Simulation summary

Within DFT (r2SCAN), thortveitite-type Sc₂Ge₂O₇ (C2/m) (+3% biaxial strain in the (100) plane) is found to have a calculated E_gap of 4.7 eV.
Hf1 Mn2 O6 (P3̄1m) was studied in hybrid DFT (HSE06) (remark: not the ground state), where its net spin moment equals 0.7 μ_B/atom.
Ag1 Ba1 Ca1 Cu1 (Amm2) (on the lattice of BaCaAuAg) was studied in DFT (PBEsol), where its DOS within ~0.2 eV of EF equals 0.639 states/eV per atom, its Fermi velocity averaged over the Fermi surface equals 4.414 10⁵ m/s, its Drude ħω_p (rms average over x, y and z) equals 3.772 eV and its direction-averaged resistivity scaling figure of merit (ρ0λ) equals 17.75 10⁻¹⁶ Ω m².
Within DFT (r2SCAN), Cu1 Mg1 Pt1 Sc1 (F4̄3m) is found to have an elastic constant C44 of 60.92 GPa, a Poisson's ratio from the Hill-averaged bulk and shear moduli of 0.335, a speed of sound (longitudinal, polycrystalline) of 4.535 km s⁻¹, a transverse wave speed cT in a polycrystalline solid of 2.258 km s⁻¹ and a θD from the mean sound velocity of 297.3 K.
Ag1 Cu1 In2 S4 (I4̄2m) was studied in DFT (PBEsol), where its ΔHf equals -0.5 eV atom⁻¹.
Nb₂GaC MAX phase (P6₃/mmc) (+2.4% biaxial strain in the (10-10) plane) was studied in DFT-LDA, where its DOS within ~0.2 eV of EF equals 0.442 states/eV per atom, its E(ε) − E(0) equals 17.89 meV atom⁻¹ and its half-trace of the in-plane stress tensor (compression negative) equals 8.462 GPa.
Within DFT (r2SCAN), Ta2AuAl (Cmm2) is found to have a ρ_calc of 14.29 g cm⁻³, a mean NN distance of 2.773 Å, a lattice parameter along the a axis of 3.850 Å, a b-axis lattice constant of 4.208 Å, a c-axis length of 8.403 Å and an average Al-site bond length (12 nearest neighbors) of 2.834 Å.
Hg1 S1 Te4 Zn4 (R3m) was studied in DFT (r2SCAN), where its lowest zone-center optical phonon frequency (negative if imaginary) equals 19.17 cm^-1.
Al1 Ga2 N1 Sb2 (P3m1) was studied in MS-PBEl, where its cell volume per atom equals 24 A^3/atom.
Hg5 Ir2 (C2/m) was studied in PET-OMAD-S (machine-learned potential) (remark: without LO-TO splitting), where its top zone-centre optical mode equals 178 cm^-1.
Within DFT (r2SCAN), δ-Al₃Ni₂ is found to have a lattice parameter along the a axis of 4.006 Å, a c-axis length of 4.863 Å, a ρ_calc of 4.873 g cm⁻³ and a mean NN distance of 2.420 Å. When it is measured, a = 4.036, c = 4.9 Å and the density is 4.9 g/cm³.
Within hybrid DFT (HSE06), Al1 Nb1 O4 (F4̄3m) is found to have a me* of 0.69 m0.
Within r²SCAN+SOC, SrAgSi (P63/mmc) is found to have a DOS within ~0.2 eV of EF of 0.799 states/eV per atom.
Cu2 In1 Ta1 (Fm3̄m) (on the lattice of TaOs2In) was studied in OFR2, where its calculated E_gap equals 0.0 eV.
Within hybrid DFT (HSE06), Ga1 In1 K2 S4 (I4̄) is found to have a calculated direct band gap of 3.316 eV and a directional harmonic mean hole mass ⟨1/mh*⟩⁻¹ of 0.855 m0.
Within PBEsol+DMFT, ZrNbGa4 (F-43m) is found to have a largest lasting magnetic moment of any d shell in the paramagnetic regime of 0.053 μ_B, a maximum instantaneous local moment of a d shell of 1.738 μ_B and a quasiparticle mass renormalization of 1.043.